DFT-r2SCAN predicts that intermetallic TiPdPb (F-43m, #216) has an energy above hull of 0.0 meV/atom, a cohesive energy of 4.25 eV/atom, a density of 9.75 g/cm³ and a formation energy with spin-orbit coupling of -0.377 eV/atom.
DFT-r2SCAN predicts that RbBF4 (Pnma, #62) has a shear modulus of 7.2 GPa, a Young's modulus of 19.2 GPa, a Poisson ratio of 0.34, a density of 3.15 g/cm³, a hydrostatic bulk modulus of 20.2 GPa and a universal anisotropy index of 2.0.
r2SCAN+rVV10 predicts that La6Ge3SeS2 (C2/m) has an elastic constant (C44) of 61.2 GPa, an elastic constant (C55) of 30.5 GPa, an elastic constant (C66) of 27.9 GPa, an elastic constant (C15) of 15.4 GPa, an elastic constant (C25) of -5.8 GPa and an elastic constant (C35) of -7.0 GPa.
DFT-r2SCAN gives the scandium niobium germanide ScNbGe (I4/mmm, #139) a formation energy of -0.7 eV/atom.
DFT-r2SCAN predicts that the yttrium americium nitride YAmN2 (R-3m, #166) has a unscreened plasma energy of free electrons of 2.64 eV, a least unscreened plasma energy over polarisations of 1.77 eV, a lowest plasmon of 12.75 eV, a sunlight absorbed by an opaque piece of 66 %, a daylight through a 10 nm film of 56 % and a width of hyperbolic range of 0.00 eV.
r2SCAN+U gives CaMn4Si5O15 (P-1, #2) an electrons per atom (filled shells, Mn 3d) of 5.2, a band centre from the valence band top (filled shells, Mn 3d) of -2.33 eV, an electrons per atom (filled shells, Si 3p) of 0.9, a band centre from the valence band top (filled shells, Si 3p) of -5.92 eV, an electrons per atom (filled shells, O 2p) of 5.2 and a band centre from the valence band top (filled shells, O 2p) of -4.24 eV.
r2SCAN+rVV10 gives the barium tantalum niobium sulfide BaTaNbS6 (P3, #143) a field gradient Vzz (Ba) of 8.16 ×10²¹ V/m², a field gradient's asymmetry (Ba) of 0.00, a quadrupole coupling size (Ba) of 46.6 MHz, a highest NQR line (Ba) of 23.3 MHz, a field gradient Vzz (Ta) of -15.6 ×10²¹ V/m² and a field gradient's asymmetry (Ta) of 0.00.
DFT-r2SCAN gives intermetallic Ni2Pt6Ga (C2/m, #12) a resistivity times mean free path along worst axis of 16.8 ×10⁻¹⁶ Ω m² and a spin polarisation of current of 28 %.
r2SCAN+rVV10 predicts that the lanthanum aluminum selenide La2Al2Se (R-3m, #166) has a plasma frequency of 2.60 eV, a rms Fermi velocity of 3.84 ×10⁵ m/s, a resistivity times mean free path of 30.7 ×10⁻¹⁶ Ω m², a lowest plasma frequency of 2.56 eV, a highest plasma frequency of 2.68 eV and a resistivity times mean free path along best axis of 30.3 ×10⁻¹⁶ Ω m².
r2SCAN+rVV10 gives the sodium thallium niobium chloride NaTlNbCl6 (P-31c, #163) a calculated band gap of 0.3 eV.
DFT-r2SCAN predicts that Y3Ir2PtIn2Sn (Amm2) has a mean Bader charge (Y) of 1.72 e, a mean Bader charge (Ir) of -1.93 e, a mean Bader charge (Pt) of -1.63 e, a mean Bader charge (In) of 0.13 e and a mean Bader charge (Sn) of 0.08 e.
DFT-r2SCAN predicts that the 99Ru Mössbauer spectrum of intermetallic ScRuRhAl (Pmmm, #47) has an isomer shift against Ru metal (Ru) of -0.36 mm/s, a quadrupole coupling (Ru) of 0.47 mm/s, a field gradient Vzz (Ru) of 6.02 ×10²¹ V/m² and a field gradient's asymmetry (Ru) of 0.06.
DFT-r2SCAN gives CuAlSe2 (R3m) a mean Bader basin volume (Cu) of 15.1 Å³, a mean Bader basin volume (Al) of 7.1 Å³ and a mean Bader basin volume (Se) of 32.6 Å³.
r2SCAN+U gives Mn3TiO6 (P1) an elastic constant (C24) of -22.0 GPa, an elastic constant (C25) of -27.8 GPa, an elastic constant (C26) of -8.5 GPa, an elastic constant (C34) of 4.8 GPa, an elastic constant (C35) of -22.3 GPa and an elastic constant (C36) of -11.2 GPa.
r2SCAN+rVV10 gives Cs4SrH6 (R-3c) a mean electron effective mass of 1.30 m_e.
DFT-r2SCAN gives La2AuGaAl6 (P4mm) a nearest neighbours (Ga–Al) of 2.50 Å, a nearest neighbours (Au–Al) of 2.52 Å and a nearest neighbours (La–Al) of 3.28 Å.
r2SCAN+rVV10 gives ordered Mg0.5Cd0.5Cl2 (C2/m, #12) an electron mass (at 11° from the normal to the bc plane) of 0.63 m_e and an electron mass (across that direction) of 0.40 m_e.
DFT-r2SCAN predicts that ordered CaMg0.5Zn0.5 (Cmcm, #63) has a permittivity at 633 nm (ε1) of -10 and a permittivity at 633 nm (ε2) of 7.1.
r2SCAN+rVV10 predicts that α-SnTe has a bulk over shear modulus of 1.52, a longitudinal sound speed of 3.30 km/s, a transverse sound speed of 1.95 km/s, a mean sound speed of 2.16 km/s, a Debye temperature of 203 K and a minimum lattice thermal conductivity of 0.40 W/(m K). In the lab, SnTe (Fm-3m) shows a longitudinal speed of sound of 3005 m/s, or 3.005 km/s, a transverse speed of sound of 1750 m/s (ultrasonic pulse echo) and a mean speed of sound of 2.066 km/s (polycrystal, 295 K, ultrasonic pulse-echo). In the lab, SnTe (phase not stated) shows a Debye temperature of 141 K (85 to 250 K, from 125Te recoil-free fraction, Debye model, Mössbauer recoil-free fraction).
r2SCAN+rVV10 predicts that C4H10N4O6 (P2_1/c, #14) has an elastic constant (C11) of 45.3 GPa, an elastic constant (C12) of 23.4 GPa, an elastic constant (C13) of 17.4 GPa, an elastic constant (C22) of 67.0 GPa, an elastic constant (C23) of 15.9 GPa and an elastic constant (C33) of 20.4 GPa.
DFT-r2SCAN predicts that TmMoO4Cl (C2/m, #12) (remark: 4f levels left out) has an energy above hull of 0.0 meV/atom and a density of 5.20 g/cm³.
DFT-r2SCAN predicts that the holmium cobalt germanide Ho3Co4Ge13 (Pm-3n, #223) has a volume of 16 Å³/atom.
DFT-HSE06 gives the silver manganese tin selenide AgMn2SnSe4 (I-42m, #121) a calculated band gap of 0.0 eV.
DFT-r2SCAN predicts that the ruthenium vanadium sulfide RuV3S6 (P-1, #2) has a mean Bader charge (Ru) of 0.70 e, a mean Bader charge (V) of 1.52 e and a mean Bader charge (S) of -0.88 e.